Computed values

At the PET-OMat-S (machine-learned potential) level, AgNbSe3 (#63) (remark: without LO-TO splitting) shows a highest phonon wavenumber at q = 0 (without LO–TO splitting) of 251 cm^-1. At the PBEsol level, Hf4MoPd (P4/mmm) (remark: without LO-TO splitting) shows a highest phonon wavenumber at q = 0 (without LO–TO splitting) of 170 cm^-1. According to vdW-DF3-opt2, Rb2TeF4Br2 (#139) (remark: without LO-TO splitting) has a highest phonon wavenumber at q = 0 (without LO–TO splitting) of 475 cm^-1. According to PET-MAD-S 1.6 (machine-learned potential), ordered PbGe0.4Si0.6 (#44) (remark: doubtful: it relaxed to a cell whose proportions differ from the given one's by over 8%; without LO-TO splitting) has a highest phonon wavenumber at q = 0 (without LO–TO splitting) of 438 cm^-1. According to r2SCAN, Hg2ZnSeTe2 (#44) (at a pressure of 4.5 GPa) (remark: without LO-TO splitting) has a highest phonon wavenumber at q = 0 (without LO–TO splitting) of 205 cm^-1. At the r2SCAN level, B3 BeTe (shear strain of +4.5% between the [110] and [001] directions) (remark: without LO-TO splitting) shows a highest phonon wavenumber at q = 0 (without LO–TO splitting) of 471 cm^-1. When BeTe (F-43m) is measured, the highest zone-centre phonon is 461 cm⁻¹ (film, Raman scattering). At the HSE06 level, TiPt6Pd (#123) (remark: without LO-TO splitting) shows a highest phonon wavenumber at q = 0 (without LO–TO splitting) of 203 cm^-1. At the r2SCAN level, CdRu2Al3 (#123) (remark: without LO-TO splitting) shows a highest phonon wavenumber at q = 0 (without LO–TO splitting) of 418 cm^-1. At the r²SCAN+D4 level, Al3BN4 (#215) (at a pressure of 6 GPa) (remark: without LO-TO splitting) shows a highest phonon wavenumber at q = 0 (without LO–TO splitting) of 811 cm^-1. According to MACE-MPA-0 (machine-learned potential), PbCdSn2Te4 (#10) (remark: without LO-TO splitting) has a highest phonon wavenumber at q = 0 (without LO–TO splitting) of 112 cm^-1. At the r²SCAN+rVV10 level, Ti4PtS5Se5 (#156) (remark: without LO-TO splitting) shows a highest phonon wavenumber at q = 0 (without LO–TO splitting) of 369 cm^-1. According to MACE-MPA-0 (machine-learned potential), Cs4RbCuO2Te (P4/mmm) (remark: without LO-TO splitting) has a highest phonon wavenumber at q = 0 (without LO–TO splitting) of 590 cm^-1. According to r2SCAN, Nb2C (#164) ((10-10) in-plane biaxial strain of +2.4%, no out-of-plane cell relaxation) (remark: without LO-TO splitting) has a highest phonon wavenumber at q = 0 (without LO–TO splitting) of 602 cm^-1. At the PET-OMat-S+D3(BJ) (machine-learned potential) level, P4Se3 (#62) (in the unit cell of As4Se3) (remark: without LO-TO splitting) shows a highest phonon wavenumber at q = 0 (without LO–TO splitting) of 471 cm^-1. According to r2SCAN, V4Co4SiGe3 (P-43m) (at 8 GPa) (remark: without LO-TO splitting) has a highest phonon wavenumber at q = 0 (without LO–TO splitting) of 410 cm^-1. At the HSE06 level, CuPt4 (#87) ((001) in-plane biaxial strain of +1.6%, no out-of-plane cell relaxation) (remark: without LO-TO splitting) shows a highest phonon wavenumber at q = 0 (without LO–TO splitting) of 173 cm^-1. According to PET-MAD-S 1.6 (machine-learned potential), Sr2Cd4AlInSi2 (C2) (remark: without LO-TO splitting) has a highest phonon wavenumber at q = 0 (without LO–TO splitting) of 316 cm^-1. At the PBEsol level, A15 W ((001) biaxial strain, ε = +0.75%) (remark: without LO-TO splitting) shows a highest phonon wavenumber at q = 0 (without LO–TO splitting) of 253 cm^-1. According to HISS, MnIn (#221) (remark: not the ground state; without LO-TO splitting) has a highest phonon wavenumber at q = 0 (without LO–TO splitting) of 143 cm^-1. According to PBEsol, Hg2Zn5S5Te2 (R3m) (remark: without LO-TO splitting) has a highest phonon wavenumber at q = 0 (without LO–TO splitting) of 328 cm^-1. At the r2SCAN level, ordered Ba0.5Sr0.5CoGaSn2 (#38) (in the unit cell of BaSrPt2Ga2Sn4) (remark: without LO-TO splitting) shows a highest phonon wavenumber at q = 0 (without LO–TO splitting) of 231 cm^-1. According to SevenNet-l3i5 (machine-learned potential), YSO (Cmce) (remark: without LO-TO splitting) has a highest phonon wavenumber at q = 0 (without LO–TO splitting) of 522 cm^-1. According to SevenNet-0 (machine-learned potential), TiMoRuPt (Ama2) (remark: without LO-TO splitting) has a highest phonon wavenumber at q = 0 (without LO–TO splitting) of 269 cm^-1. At the PBEsol level, HgSnSe (#156) (remark: without LO-TO splitting) shows a highest phonon wavenumber at q = 0 (without LO–TO splitting) of 134 cm^-1.